Simulation summary

Within DD-PBE0, In<sub>4</sub>AlPAs<sub>4</sub> (Imm2) is found to have a calculated direct gap E<sub>g</sub>,dir of 0.638 eV.
Within DD-r²SCANH+SOC, SrBi<sub>2</sub>S<sub>4</sub> (Cmcm) is found to have a calculated direct gap E<sub>g</sub>,dir of 0.911 eV.
Within r²SCAN0, YInS<sub>2</sub> (R-3m) is found to have a calculated direct gap E<sub>g</sub>,dir of 3.666 eV.
β-As2Te3 (R-3m) (-0.8% biaxial strain in the (0001) plane) was studied in r²SCAN+rVV10, where its calculated direct gap E<sub>g</sub>,dir equals 0.342 eV. Experimentally, unstrained As2Te3 (monoclinic, C2/m) has a band gap of 1.0 eV (0 K).
Ba<sub>2</sub>Y<sub>2</sub>O<sub>5</sub> (C2/m) (-3% strain applied along the [100] axis) was studied in DFT (PBEsol), where its calculated direct gap E<sub>g</sub>,dir equals 2.900 eV.
K<sub>2</sub>ZnGeCl<sub>6</sub> (R3) (+3% (10-10) biaxial strain) was studied in B3LYP, where its calculated direct gap E<sub>g</sub>,dir equals 5.260 eV, its E<sub>strain</sub> equals 2.153 meV/atom and its average in-plane normal stress (+ tensile, − compressive) equals 0.325 GPa.
YSi2NbO8 (I-4m2) was studied in hybrid DFT (HSE06), where its calculated direct gap E<sub>g</sub>,dir equals 4.347 eV.
Within DFT (PBEsol), yttrium oxyselenide (P-3m1) is found to have a calculated direct gap E<sub>g</sub>,dir of 2.378 eV.
InAlSTe (Pm) (-0.5% biaxial strain in the (001) plane) was studied in hybrid DFT (HSE06), where its calculated direct gap E<sub>g</sub>,dir equals 1.964 eV.
SrC2-II (C2/c) was studied in hybrid DFT (HSE06), where its calculated direct gap E<sub>g</sub>,dir equals 3.737 eV.
MgCdSSe (P3m1) ((0001) biaxial strain, ε<sub>∥</sub> = +3%, ε<sub>⊥</sub> = 0) was studied in DFT (PBEsol), where its calculated direct gap E<sub>g</sub>,dir equals 1.191 eV.
AlInP<sub>2</sub> (Pmn2<sub>1</sub>) was studied in PBE0, where its calculated direct gap E<sub>g</sub>,dir equals 2.956 eV. Experimentally, Al0.5In0.5P (alloy, F-43m) has a smallest direct gap of 2.69 eV (film, 5 K).